Calculated properties

According to PBE0, TaIrSn [F-43m] has a calculated band gap of 2.26 eV. Experiment gives it an optical gap of 2.4 eV (diffuse reflectance).